Simulation summary

Compound, Space group, Functional, Remark, Result, lab value
magnesium aluminum silicide MgAlSi, #129, PBE+D3(BJ), without LO-TO splitting, ω_max(Γ) 379 cm-1, -
Ba-Pt compound BaPt₂, #227, DFT-LDA, -, density of electronic states g(E) within roughly 0.2 eV on either side of the Fermi level 0.563 states/eV per atom, -
hexagonal ZnSe, -, PW91, -, atomic volume 23.4 Å³ per atom, volume = 22.39 Å³/atom (diffraction)
half-Heusler TiNiGe, F-43m, PET-OMat-S (machine-learned potential), -, compression modulus 145 GPa, -